Within r2SCAN+rVV10, B20 RuGe in P213 is found to have a volume of 14.3 Å³ per atom.
When NaTiSe4 (P21/c) is measured, the volume is 23.86 Å³/atom (diffraction). NaTiSe4 in P21/c was studied in HSE06, where its volume equals 25.2 Å³ per atom.
CsSe3 in P-1 (on the lattice of CsS3) was studied in HSE06, where its theoretical band gap equals 1.15 eV.
Bi-IV (ε_biax = -2.25% in the (010) plane, all other strains zero) was studied in HSEsol+SOC, where its density of states within about 0.2 eV of the Fermi level equals 0.451 states/eV per atom.